- olivine-type ScLiGeO4: DFT (r2SCAN) volume per atom 11 Å³ per atom
- DyNa2Cl5 (P21/c): r2SCAN+rVV10 volume per atom 26 Å³ per atom
- ThAc2O5 (R-3m): DFT (r2SCAN) volume per atom 17 Å³ per atom
- Na2Ce2RhAs3 (P63/mmc): r2SCAN+rVV10 volume per atom 23 Å³ per atom
- TaSc5N6 (C2/m): DFT (r2SCAN) volume per atom 11 Å³ per atom
- AgCaSF (Ibca): DFT (r2SCAN) volume per atom 17 Å³ per atom
- PbTl2Se2 (P-3m1): HSE06+D3 volume per atom 30 Å³ per atom
- Cd4SiS6 (Cc): r2SCAN+rVV10 volume per atom 23 Å³ per atom; vs experiment: volume = 22.78 Å³/atom (diffraction)
- Ag3Na2RbSb2 (R-3m): r2SCAN+rVV10 volume per atom 27 Å³ per atom
- BaIr2Sn2 (P4/nmm): DFT-PBE volume per atom 24 Å³ per atom
- AlLa4Te3 (Pm-3m): r2SCAN+rVV10 volume per atom 34 Å³ per atom
- VLi3S4 (P-43m): r2SCAN+rVV10 volume per atom 25 Å³ per atom
- MgGa (I41/a): DFT (r2SCAN) volume per atom 19 Å³ per atom; vs experiment: volume = 19.16 Å³/atom (diffraction)
- PaGeTe (P4/nmm): DFT (r2SCAN) volume per atom 26 Å³ per atom
- La2NSe (R-3m): DFT (r2SCAN) volume per atom 23 Å³ per atom
- TiCu4S4 (I-42m): HSE06+D3 volume per atom 17 Å³ per atom
- Ni4MgAs2 (P42/mnm): DFT (r2SCAN) volume per atom 13 Å³ per atom
- Ga5Pd (I4/mcm): DFT (r2SCAN) volume per atom 17 Å³ per atom; vs experiment: volume = 17.33 Å³/atom (diffraction)
- Zn2CO4 (Pnma): DFT (r2SCAN) volume per atom 9 Å³ per atom
- Ga2MgSe4 (I-4): r2SCAN+rVV10 volume per atom 25 Å³ per atom
- Eu2O2(CO3) (C2): DFT (r2SCAN) volume per atom 13 Å³ per atom
- ScLiCs2Br6 (P-6m2): r2SCAN+rVV10 volume per atom 32 Å³ per atom
- Ba3SbI3 (R3c): r2SCAN+rVV10 volume per atom 42 Å³ per atom
- YNiGa2 (Cmcm): DFT (r2SCAN) volume per atom 17 Å³ per atom; vs experiment: volume = 17.18 Å³/atom (diffraction)
- LiCl·H2O (Cmcm): DFT (r2SCAN) volume per atom 11 Å³ per atom; vs experiment: volume = 11.26 Å³/atom (173 K, diffraction)
- YAsSe (P4/nmm): r2SCAN+rVV10 volume per atom 22 Å³ per atom
- TaSmO4 (C2/c): DFT (r2SCAN) volume per atom 13 Å³ per atom
- W2Ra3O9 (P63/mmc): DFT (r2SCAN) volume per atom 16 Å³ per atom
- Ce4H(NH2)3N4 (P1): DFT-PBEsol volume per atom 11 Å³ per atom
- RaSeS (P21/m): r2SCAN+rVV10 volume per atom 32 Å³ per atom
- Ba3NiCu (P-6m2): r2SCAN+rVV10 volume per atom 39 Å³ per atom
- BP (P3m1): DFT (r2SCAN) volume per atom 12 Å³ per atom; vs experiment: BP (F-43m): volume = 11.77 Å³/atom (diffraction)